Computed values

r²SCAN gives SnO2 (space group I4/m) a rate of change of the band gap with pressure of 76.5 meV/GPa, a computed V(dE_g/dV) of -7.99 eV, a computed direct-gap volume deformation potential aV of -6.90 eV and a bulk modulus (K) of 105 GPa. In experiments on SnO2 (P42/mnm), the bulk modulus is 203 GPa (polycrystal, ultrasonic). r²SCAN gives Ca3ScZn4 (space group P4/mmm, no. 123) a computed energy gap of 0.0 eV. r²SCAN predicts that Fe7Ni3 (space group C2/m, no. 12) has a K0 of 186 GPa. r²SCAN gives LaYGa2 (space group Fm-3m, no. 225) a number of electrons in occupied 5d states per La atom of 2.4, a centre of gravity of the occupied La 5d states with respect to the Fermi energy of -2.23 eV, a number of electrons in occupied 4f states per La atom of 0.2, a centre of gravity of the occupied La 4f states with respect to the Fermi energy of -1.08 eV, a number of electrons in occupied 4d states per Y atom of 1.9 and a centre of gravity of the occupied Y 4d states with respect to the Fermi energy of -1.95 eV. r²SCAN predicts that HfSnS2 (space group R-3m, no. 166) has an interband imaginary permittivity ε″ at 0.5 eV of 14, an interband imaginary permittivity ε″ at 0.75 eV of 17, an interband imaginary permittivity ε″ at 1 eV of 9.9, an interband imaginary permittivity ε″ at 1.25 eV of 9.2, an interband imaginary permittivity ε″ at 1.5 eV of 9.5 and an interband imaginary permittivity ε″ at 2 eV of 6.5. r²SCAN gives Ag3(PO4)2 (space group P21/c, no. 14) a b-axis hole mass mh,b of 2.5 m₀, a hole effective mass mh* at 18° from the (100) normal of 3.7 m₀ and a hole effective mass mh* at 18° from [001] of 7.5 m₀. r²SCAN gives Hf2Cu2In (space group P4/mbm, no. 127) a formation energy of -0.3 eV atom⁻¹. r2SCAN+rVV10 predicts that Ba2TeSe5 (space group Cm, no. 8) has a shear modulus μ of 20.5 GPa, an E-modulus of 51.0 GPa, a Poisson coefficient of 0.25, a density of 5.37 g/cm³, a bulk modulus (K) of 32.5 GPa and a universal anisotropy index A^U of 0.93. r²SCAN gives Ba6Cu2N (space group P21/c, no. 14) a computed energy gap of 0.0 eV. r2SCAN with spin–orbit coupling predicts that CsKLiCl3 (space group Cmcm) has a valence-band spin splitting of 0.00 meV, an α (VB spin splitting) of 0.00 eV Å, a conduction band spin-splitting energy of 0.00 meV and a spin-splitting coefficient αCB of 0.00 eV Å. r²SCAN gives RbBeTiS3 (space group Cmcm, no. 63) a magnetic moment per atom of 0.2 μ_B/atom. r²SCAN gives NiPdAu2 (space group P4/mmm, no. 123) a ratio of absorption cross-section to particle volume for a small sphere suspended in water at wavelengths of 400 to 700 nm of 19 μm²/μm³ and a ratio of absorption cross-section to particle volume for a small sphere suspended in water at wavelengths of 700 to 1350 nm of 3.7 μm²/μm³.